Within PBE, YW6P4Cl4 (P-1) is found to have a longest W–X distance (X = first-shell neighbor) of 3.108 Å.
Within LDA, fluorite-type CoSi2 (Fm-3m) (+1% uniaxial strain along [111]) (remark: without LO-TO splitting) is found to have an ω_max(Γ) of 352 cm⁻¹.
Within GW (G0W0@PBE), rhombohedral gallium aluminum antimonide GaAlSb2 (No. 160) (P = 0.5 GPa) is found to have a calculated E_gap of 0.7 eV.
tetragonal barium titanium tin oxide Ba2TiSnO6 (No. 123) was studied in r²SCAN (remark: doubtful: it includes the strain energy of another functional's geometry), where its E_f equals -2.9 eV atom⁻¹.
Within EAM (force field), orthorhombic Co2TiAg intermetallic (No. 25) (remark: doubtful: it relaxed to a cell whose proportions differ from the given one's by over 8%) is found to have a G_VRH of 46.08 GPa, a Hill-averaged Young's modulus of 124.3 GPa, a Poisson's ratio (Hill) of 0.348, a polycrystalline longitudinal sound velocity of 5.022 km s⁻¹, a S-wave velocity of the polycrystalline material of 2.423 km s⁻¹ and a θ_D^el of 332.7 K.
Within PBE, TiZn2 (P63/mmc) is found to have a V/N of 15 A^3/atom. As measured, it has a volume of 15.19 Å³/atom (diffraction).
Within rVV10, trigonal Br6 Ge2 Mg1 (No. 164) is found to have a V/N of 29 A^3/atom.
Within optB88-vdW, monoclinic Ge4 S1 Se1 Te2 (No. 6) (-2.4% biaxial strain parallel to (001)) is found to have a V/N of 26 A^3/atom.
Within GFN1-xTB (tight binding), orthorhombic B7 Ga1 N8 (No. 44) (P = 0.5 GPa) is found to have a calculated direct gap E_g,dir of 1.284 eV.
Within PBEsol, Ge9Si7 (Pm) is found to have a shortest bond length from Si to its first coordination sphere of 2.352 Å and a longest Si–X distance (X = first-shell neighbor) of 2.422 Å.
orthorhombic N1 P1 Sr2 Tl2 (No. 47) (P = 2 GPa) was studied in r²SCAN, where its density of states within about 0.2 eV of the Fermi energy equals 0.464 states/eV per atom.
Within r²SCAN, a nanosheet of TiS2 (titanium disulfide) is found to have an electron affinity (EA) of 5.8 eV.
tetragonal scandium aluminum nitride Sc3AlN4 (No. 139) was studied in PET-MAD-S 1.6 (machine-learned potential), where its incompressibility equals 210 GPa.
γ-InSe (R3m) was studied in PBE+D3(BJ), where its lowest zone-centre optic mode frequency (negative when imaginary) equals 39.31 cm⁻¹.
Within r²SCAN, xenotime-type lutetium phosphate is found to have a V/N of 11 A^3/atom. Experimentally, it has a volume of 11.44 Å³/atom (298 K, diffraction).
Within HSE06, a sheet of Zr2SSe3 (on the lattice of Sn2SSe3) (remark: doubtful) is found to have an electron affinity (EA) of 5.0 eV.